Relaxed structures from a DFT study of Nb on Pb's site in PbTiO3 (P4mm)

They can include metastable forms and reference structures, such as a clean host or a free molecule. Learned potentials proposed many of the starting structures, and made any amorphous part.

A periodic cell (NbO36Pb11Ti12, charge +2, net moment 1 μB), relaxed in HSE06 with forces of up to 0.12 eV/Å left:
60
Lattice="7.6846 -3.8423 4.4826 3.8423 7.6846 -4.4826 -3.8423 7.6846 4.4826" pbc="T T T"
Nb 3.826 7.677 -4.047
O 3.817 5.899 -2.905
Ti 5.771 5.752 -2.31
O 1.466 1.465 -0.642
O 1.911 5.818 -0.59
O 5.69 5.793 -0.595
O 1.93 9.597 -0.62
Pb 7.727 3.836 0.096
Pb -0.003 7.714 0.126
Pb 7.658 7.719 0.125
Pb -0.043 3.889 0.152
Pb 3.874 3.905 0.169
Pb 3.842 7.735 0.188
Pb -0.05 11.508 0.185
Pb 3.82 11.488 0.174
O 1.751 -0.018 1.576
O -0.026 1.783 1.558
O 9.739 3.847 1.556
O 7.72 5.706 1.645
O 5.833 -0.037 1.716
O 3.796 1.85 1.688
O 7.729 1.984 1.655
O 1.851 3.827 1.699
O 5.722 3.838 1.656
O 3.833 5.759 1.7
O 1.939 7.722 1.726
O 5.819 7.739 1.747
O 1.83 11.559 1.717
O -0.055 5.822 1.775
O -0.053 9.566 1.808
O 3.872 9.696 1.784
Ti 1.91 1.935 2.116
Ti 5.782 1.908 2.098
Ti 5.774 5.792 2.114
Ti 9.584 5.801 2.147
Ti 5.864 9.723 2.126
Ti 9.585 1.893 2.177
Ti 1.873 5.806 2.151
Ti 1.884 9.603 2.218
O 6.189 -2.331 3.795
O 1.863 1.885 3.83
O 5.804 1.916 3.809
O 5.808 5.767 3.827
O -2.361 6.189 3.822
O 6.228 10.079 3.797
O 1.928 5.834 3.866
O 1.903 9.579 3.934
Pb 3.873 3.869 4.389
Pb 0.001 7.653 4.627
Pb 3.798 7.659 4.585
O 3.849 1.94 5.956
O 1.943 3.864 5.958
O 5.717 3.852 5.996
O 3.862 5.763 5.976
O 5.769 0.013 6.221
O -0.009 5.781 6.264
O 5.775 7.683 6.279
Ti 5.669 2.036 6.625
Ti 2.027 5.684 6.599
Ti 5.674 5.664 6.655

A periodic cell (NbO36Pb11Ti12, charge +1, net moment 2 μB), relaxed in HSE06 with forces of up to 0.15 eV/Å left:
60
Lattice="7.6846 -3.8423 4.4826 3.8423 7.6846 -4.4826 -3.8423 7.6846 4.4826" pbc="T T T"
Nb 3.807 7.657 -4.024
O 3.828 5.901 -2.848
Ti 5.786 5.761 -2.304
O 1.527 1.523 -0.632
O 1.89 5.797 -0.584
O 5.716 5.781 -0.584
O 1.922 9.614 -0.594
Pb 7.757 3.845 0.105
Pb -0.053 3.876 0.147
Pb 3.88 3.901 0.145
Pb -0.009 7.72 0.118
Pb 3.857 7.745 0.2
Pb 7.656 7.725 0.155
Pb -0.041 11.54 0.186
Pb 3.837 11.493 0.184
O 1.761 -0.014 1.587
O -0.024 1.783 1.575
O 7.736 1.987 1.637
O 5.725 3.831 1.621
O 9.74 3.858 1.616
O 5.834 -0.018 1.673
O 3.799 1.853 1.663
O 1.851 3.818 1.675
O 3.825 5.744 1.671
O 7.734 5.692 1.657
O -0.045 5.81 1.74
O 1.923 7.713 1.706
O 5.814 7.681 1.709
O 3.809 9.692 1.744
O 1.827 11.58 1.714
O -0.05 9.585 1.781
Ti 1.913 1.935 2.103
Ti 5.785 1.913 2.073
Ti 1.874 5.801 2.126
Ti 5.774 5.787 2.1
Ti 9.586 1.902 2.181
Ti 9.589 5.809 2.169
Ti 1.9 9.61 2.19
Ti 5.869 9.719 2.216
O 6.173 -2.296 3.819
O 1.884 1.899 3.821
O 5.811 1.924 3.781
O 1.939 5.839 3.838
O 5.795 5.764 3.815
O -2.319 6.162 3.852
O 1.913 9.587 3.913
O 6.304 10.155 3.934
Pb 3.861 3.849 4.443
Pb 0.003 7.643 4.614
Pb 3.807 7.65 4.577
O 3.915 1.924 5.966
O 1.926 3.926 5.969
O 5.739 3.862 6.017
O 3.874 5.787 5.989
O 5.795 0.001 6.237
O -0.011 5.814 6.273
O 5.785 7.7 6.259
Ti 5.674 2.03 6.641
Ti 2.033 5.687 6.609
Ti 5.695 5.678 6.652

A periodic cell (NbO36Pb11Ti12, charge +1), relaxed in HSE06 with forces of up to 0.12 eV/Å left:
60
Lattice="7.6846 -3.8423 4.4826 3.8423 7.6846 -4.4826 -3.8423 7.6846 4.4826" pbc="T T T"
Nb 3.842 7.662 -3.998
O 3.829 5.862 -2.86
Ti 5.771 5.755 -2.333
O 1.565 1.557 -0.589
O 1.907 5.835 -0.618
O 5.726 5.793 -0.617
O 1.929 9.584 -0.633
Pb -0.056 3.868 0.13
Pb 3.861 3.898 0.14
Pb 7.718 3.85 0.087
Pb -0.014 7.707 0.145
Pb 7.673 7.722 0.129
Pb 3.851 7.745 0.178
Pb -0.048 11.506 0.187
Pb 3.837 11.496 0.17
O 1.8 -0.023 1.597
O -0.029 1.817 1.578
O 3.81 1.874 1.63
O 7.711 1.976 1.642
O 1.87 3.841 1.645
O 5.727 3.848 1.626
O 9.715 3.854 1.579
O 7.702 5.723 1.647
O 5.808 -0.021 1.679
O 3.837 5.764 1.662
O 1.935 7.714 1.708
O 5.807 7.732 1.745
O 1.856 11.538 1.697
O -0.047 5.808 1.756
O -0.046 9.566 1.8
O 3.869 9.674 1.766
Ti 1.914 1.935 2.078
Ti 5.772 1.929 2.074
Ti 1.886 5.786 2.125
Ti 5.768 5.794 2.111
Ti 9.589 5.784 2.133
Ti 9.585 1.909 2.152
Ti 1.901 9.603 2.199
Ti 5.863 9.717 2.173
O 5.998 -2.132 3.838
O 1.893 1.906 3.789
O 5.766 1.933 3.786
O 5.779 5.746 3.824
O 1.941 5.783 3.837
O -2.236 6.046 3.879
O 1.913 9.593 3.916
O 6.132 9.962 3.873
Pb 3.865 3.864 4.458
Pb -0.007 7.663 4.595
Pb 3.826 7.658 4.613
O 3.85 1.924 6.014
O 5.726 3.843 6.05
O 1.928 3.863 6.024
O 3.848 5.772 6.025
O 5.77 0.021 6.21
O -0.002 5.775 6.218
O 5.767 7.677 6.257
Ti 1.979 5.727 6.61
Ti 5.693 2 6.656
Ti 5.675 5.673 6.679

A periodic cell (NbO36Pb11Ti12, charge +1, net moment 2 μB), relaxed in HSE06 with forces of up to 0.14 eV/Å left:
60
Lattice="7.6846 -3.8423 4.4826 3.8423 7.6846 -4.4826 -3.8423 7.6846 4.4826" pbc="T T T"
Nb 3.907 7.523 -3.881
O 3.837 5.775 -2.753
Ti 5.803 5.723 -2.32
O 1.779 1.773 -0.616
O 5.794 5.74 -0.598
O 1.86 5.778 -0.601
O 1.948 9.572 -0.649
Pb 7.735 3.849 0.091
Pb -0.064 3.859 0.128
Pb 3.851 3.883 0.133
Pb -0.018 7.693 0.13
Pb 7.699 7.695 0.115
Pb -0.032 11.484 0.134
Pb 3.869 11.484 0.14
Pb 3.86 7.721 0.169
O 5.775 0.011 1.631
O -0.012 1.781 1.55
O 5.74 3.843 1.646
O 9.713 3.818 1.597
O 1.859 -0.019 1.676
O 3.81 1.905 1.652
O 7.7 1.951 1.652
O 1.851 3.844 1.67
O 7.713 5.714 1.66
O 3.833 5.755 1.667
O 1.932 7.701 1.686
O 5.795 7.711 1.712
O -0.019 9.593 1.711
O 3.868 9.638 1.723
O 1.901 11.532 1.67
O -0.059 5.818 1.78
Ti 1.917 1.948 2.085
Ti 5.763 1.934 2.092
Ti 1.879 5.787 2.129
Ti 5.768 5.776 2.108
Ti 9.599 5.781 2.115
Ti 5.834 9.672 2.15
Ti 9.563 1.888 2.164
Ti 1.911 9.602 2.156
O 5.795 -1.923 3.825
O 1.869 1.94 3.805
O 5.778 1.909 3.807
O 1.942 5.798 3.846
O 5.781 5.769 3.825
O -2.299 6.114 3.894
O 1.905 9.603 3.871
O 6.047 9.832 3.858
Pb 3.837 3.879 4.507
Pb -0.006 7.696 4.576
Pb 3.815 7.659 4.585
O 3.845 1.939 6.038
O 1.922 3.863 6.078
O 5.722 3.859 6.078
O 3.836 5.789 6.087
O 5.766 0.019 6.24
O -0.012 5.777 6.15
O 5.765 7.687 6.192
Ti 5.717 5.736 6.64
Ti 1.938 5.772 6.596
Ti 5.675 2.024 6.667

A periodic cell (NbO36Pb11Ti12, charge +3), relaxed in DD-RSH-CAM with forces of up to 0.19 eV/Å left:
60
Lattice="7.6846 -3.8423 4.4826 3.8423 7.6846 -4.4826 -3.8423 7.6846 4.4826" pbc="T T T"
Nb 3.826 7.661 -3.981
O 3.82 5.928 -2.919
Ti 5.797 5.721 -2.306
O 1.912 5.803 -0.595
O 5.695 5.775 -0.604
O 1.935 9.597 -0.633
Pb 7.702 3.835 0.112
Pb 0.009 7.708 0.135
Pb 7.646 7.732 0.13
Pb -0.053 3.933 0.161
Pb 3.886 3.92 0.178
Pb 3.858 7.744 0.229
Pb -0.053 11.445 0.211
Pb 3.838 11.455 0.189
O -0.019 1.731 1.538
O 9.812 3.839 1.546
O 1.691 -0.03 1.569
O 5.731 3.831 1.64
O 5.845 -0.046 1.708
O 3.793 1.826 1.689
O 7.746 1.992 1.663
O 1.845 3.817 1.705
O 7.738 5.683 1.653
O 3.844 5.753 1.708
O 1.948 7.716 1.745
O 1.824 11.55 1.738
O -0.048 5.817 1.777
O 5.844 7.737 1.761
O -0.047 9.554 1.819
O 3.887 9.697 1.802
Ti 1.932 1.948 2.107
Ti 5.788 1.9 2.086
Ti 5.783 5.787 2.119
Ti 9.578 5.824 2.148
Ti 5.899 9.741 2.14
Ti 9.575 1.856 2.188
Ti 1.879 5.804 2.155
Ti 1.889 9.589 2.234
O 6.245 -2.392 3.772
O 1.871 1.873 3.808
O 5.81 1.911 3.785
O 5.817 5.753 3.818
O -2.41 6.236 3.806
O -2.441 9.061 3.821
O 6.322 10.161 3.778
O 1.943 5.841 3.859
O 1.912 9.563 3.94
Pb 3.893 3.861 4.374
Pb 0.052 7.627 4.638
Pb 3.8 7.631 4.593
O 3.859 1.94 5.953
O 5.723 3.841 5.991
O 1.954 3.858 5.952
O 3.873 5.75 5.974
O 5.78 0.008 6.234
O -0.014 5.778 6.276
O 5.788 7.674 6.302
Ti 5.663 2.048 6.637
Ti 2.058 5.662 6.602
Ti 5.665 5.626 6.668

A periodic cell (NbO36Pb11Ti12, charge +2, net moment 1 μB), relaxed in DD-RSH-CAM with forces of up to 0.13 eV/Å left:
60
Lattice="7.6846 -3.8423 4.4826 3.8423 7.6846 -4.4826 -3.8423 7.6846 4.4826" pbc="T T T"
Nb 3.827 7.676 -4.043
O 3.816 5.899 -2.915
Ti 5.769 5.751 -2.318
O 1.467 1.466 -0.648
O 1.915 5.821 -0.613
O 5.686 5.794 -0.616
O 1.936 9.593 -0.645
Pb 7.724 3.837 0.113
Pb -0.005 7.716 0.139
Pb 7.652 7.728 0.143
Pb -0.043 3.897 0.167
Pb 3.878 3.912 0.182
Pb 3.84 7.737 0.197
Pb -0.049 11.499 0.202
Pb 3.826 11.48 0.192
O -0.025 1.782 1.548
O 9.741 3.847 1.544
O 1.749 -0.018 1.567
O 5.833 -0.039 1.713
O 3.796 1.854 1.685
O 7.727 1.983 1.661
O 1.853 3.829 1.7
O 5.722 3.84 1.654
O 7.72 5.71 1.651
O 3.835 5.763 1.695
O 1.938 7.722 1.727
O 5.82 7.741 1.744
O 1.832 11.555 1.722
O -0.053 5.825 1.772
O -0.053 9.563 1.806
O 3.874 9.693 1.78
Ti 1.909 1.935 2.106
Ti 5.78 1.909 2.097
Ti 5.775 5.792 2.115
Ti 9.587 5.801 2.135
Ti 5.867 9.725 2.134
Ti 9.585 1.893 2.167
Ti 1.875 5.807 2.152
Ti 1.884 9.601 2.219
O 6.184 -2.328 3.789
O 1.866 1.887 3.81
O 5.797 1.92 3.797
O 5.8 5.761 3.815
O -2.357 6.188 3.814
O 6.227 10.079 3.793
O 1.935 5.833 3.855
O 1.903 9.576 3.923
Pb 3.873 3.869 4.409
Pb 0.005 7.653 4.643
Pb 3.794 7.651 4.605
O 3.849 1.943 5.97
O 1.943 3.863 5.971
O 5.717 3.852 6.006
O 3.859 5.759 5.989
O 5.768 0.015 6.219
O -0.011 5.776 6.26
O 5.774 7.682 6.277
Ti 5.67 2.038 6.63
Ti 2.025 5.682 6.605
Ti 5.671 5.662 6.66

A periodic cell (NbO36Pb11Ti12, charge +1, net moment 2 μB), relaxed in DD-RSH-CAM with forces of up to 0.25 eV/Å left:
60
Lattice="7.6846 -3.8423 4.4826 3.8423 7.6846 -4.4826 -3.8423 7.6846 4.4826" pbc="T T T"
Nb 3.816 7.662 -4.05
O 3.836 5.903 -2.856
Ti 5.772 5.765 -2.301
O 1.474 1.468 -0.649
O 1.902 5.812 -0.614
O 5.7 5.783 -0.596
O 1.924 9.605 -0.618
Pb 7.782 3.846 0.115
Pb 0 7.723 0.129
Pb -0.055 3.887 0.167
Pb 3.885 3.916 0.171
Pb 7.65 7.73 0.167
Pb 3.86 7.757 0.212
Pb -0.052 11.532 0.21
Pb 3.835 11.476 0.217
O 1.76 -0.01 1.583
O -0.016 1.786 1.568
O 7.738 1.989 1.631
O 5.729 3.837 1.626
O 9.745 3.865 1.604
O 5.839 -0.022 1.672
O 3.798 1.86 1.664
O 1.852 3.822 1.684
O 3.825 5.746 1.684
O 7.736 5.695 1.652
O -0.044 5.812 1.744
O 1.922 7.71 1.718
O 5.82 7.67 1.702
O 3.797 9.689 1.745
O 1.82 11.575 1.722
O -0.052 9.579 1.796
Ti 1.911 1.934 2.111
Ti 5.787 1.916 2.065
Ti 1.879 5.802 2.136
Ti 5.78 5.787 2.107
Ti 9.595 1.907 2.166
Ti 9.599 5.801 2.16
Ti 1.895 9.606 2.206
Ti 5.875 9.722 2.213
O 6.166 -2.289 3.8
O 1.881 1.894 3.815
O 5.822 1.928 3.761
O 1.944 5.849 3.838
O 5.804 5.761 3.811
O -2.322 6.176 3.833
O 1.913 9.58 3.916
O 6.317 10.171 3.926
Pb 3.854 3.84 4.449
Pb -0.005 7.643 4.644
Pb 3.804 7.648 4.592
O 3.926 1.926 5.956
O 1.932 3.933 5.961
O 5.742 3.862 6.016
O 3.873 5.787 5.991
O 5.797 0.002 6.229
O -0.017 5.807 6.265
O 5.787 7.695 6.264
Ti 5.673 2.032 6.635
Ti 2.024 5.685 6.601
Ti 5.678 5.665 6.655

A periodic cell (NbO36Pb11Ti12, charge +1), relaxed in DD-RSH-CAM with forces of up to 0.13 eV/Å left:
60
Lattice="7.6846 -3.8423 4.4826 3.8423 7.6846 -4.4826 -3.8423 7.6846 4.4826" pbc="T T T"
Nb 3.85 7.65 -3.934
O 3.834 5.84 -2.861
Ti 5.787 5.742 -2.343
O 1.934 9.579 -0.661
O 1.673 1.666 -0.592
O 1.905 5.82 -0.646
O 5.726 5.783 -0.634
Pb -0.058 3.879 0.142
Pb 3.865 3.905 0.136
Pb 7.712 3.852 0.101
Pb 7.658 7.738 0.142
Pb -0.021 7.705 0.151
Pb 3.839 7.738 0.171
Pb -0.035 11.507 0.18
Pb 3.863 11.485 0.179
O 1.821 -0.021 1.601
O -0.024 1.824 1.569
O 3.814 1.884 1.632
O 7.705 1.967 1.648
O 1.869 3.845 1.646
O 5.729 3.85 1.628
O 9.702 3.85 1.574
O 5.802 -0.018 1.678
O 7.701 5.724 1.652
O -0.043 5.811 1.745
O 3.83 5.768 1.656
O 1.935 7.711 1.703
O 5.797 7.727 1.721
O 3.865 9.662 1.749
O 1.863 11.536 1.701
O -0.034 9.575 1.778
Ti 1.923 1.945 2.06
Ti 5.764 1.927 2.077
Ti 9.573 1.903 2.133
Ti 1.889 5.788 2.128
Ti 5.764 5.785 2.104
Ti 9.579 5.795 2.116
Ti 1.902 9.599 2.191
Ti 5.837 9.686 2.176
O 5.943 -2.073 3.844
O 1.895 1.916 3.765
O 5.763 1.938 3.778
O 1.945 5.779 3.83
O 5.771 5.752 3.805
O -2.193 6.01 3.881
O 1.917 9.593 3.897
O 6.041 9.858 3.872
Pb 3.86 3.863 4.507
Pb 3.822 7.644 4.618
Pb 0.002 7.671 4.606
O 3.845 1.93 6.049
O 1.925 3.857 6.061
O 5.73 3.851 6.078
O 3.847 5.775 6.065
O 5.766 0.02 6.21
O -0.006 5.773 6.21
O 5.766 7.679 6.232
Ti 1.975 5.731 6.626
Ti 5.693 2.003 6.661
Ti 5.702 5.696 6.679

A periodic cell (NbO36Pb11Ti12, charge +1, net moment 2 μB), relaxed in DD-RSH-CAM with forces of up to 0.13 eV/Å left:
60
Lattice="7.6846 -3.8423 4.4826 3.8423 7.6846 -4.4826 -3.8423 7.6846 4.4826" pbc="T T T"
Nb 3.866 7.618 -3.886
O 3.833 5.827 -2.799
Ti 5.791 5.738 -2.316
O 1.925 9.599 -0.651
O 1.713 1.711 -0.621
O 1.885 5.797 -0.615
O 5.755 5.756 -0.611
Pb 7.725 3.848 0.105
Pb -0.052 3.864 0.135
Pb 3.858 3.892 0.147
Pb -0.019 7.702 0.141
Pb 7.674 7.72 0.133
Pb 3.838 7.725 0.176
Pb -0.033 11.51 0.17
Pb 3.851 11.497 0.165
O -0.015 1.811 1.604
O 3.812 1.888 1.648
O 5.732 3.846 1.63
O 9.705 3.838 1.623
O 1.829 -0.016 1.662
O 5.794 -0.004 1.651
O 7.704 1.962 1.654
O 1.866 3.84 1.666
O 7.705 5.725 1.654
O -0.042 5.808 1.735
O 3.831 5.763 1.655
O 1.93 7.707 1.693
O 5.794 7.718 1.702
O -0.028 9.583 1.743
O 3.858 9.653 1.723
O 1.875 11.539 1.694
Ti 1.922 1.947 2.101
Ti 5.763 1.927 2.084
Ti 1.884 5.784 2.124
Ti 5.766 5.778 2.1
Ti 9.587 5.791 2.129
Ti 5.83 9.679 2.139
Ti 9.571 1.898 2.163
Ti 1.9 9.603 2.174
O 5.893 -2.025 3.813
O 1.898 1.931 3.806
O 5.768 1.927 3.786
O 1.937 5.794 3.829
O 5.775 5.757 3.804
O 6.022 9.843 3.833
O -2.191 6.013 3.856
O 1.912 9.597 3.88
Pb 3.856 3.87 4.505
Pb -0.006 7.679 4.602
Pb 3.82 7.654 4.608
O 3.846 1.93 6.038
O 1.921 3.86 6.056
O 5.729 3.854 6.076
O 3.845 5.78 6.061
O 5.771 0.016 6.203
O -0.013 5.778 6.189
O 5.767 7.688 6.218
Ti 5.699 2 6.641
Ti 1.961 5.747 6.598
Ti 5.71 5.713 6.649
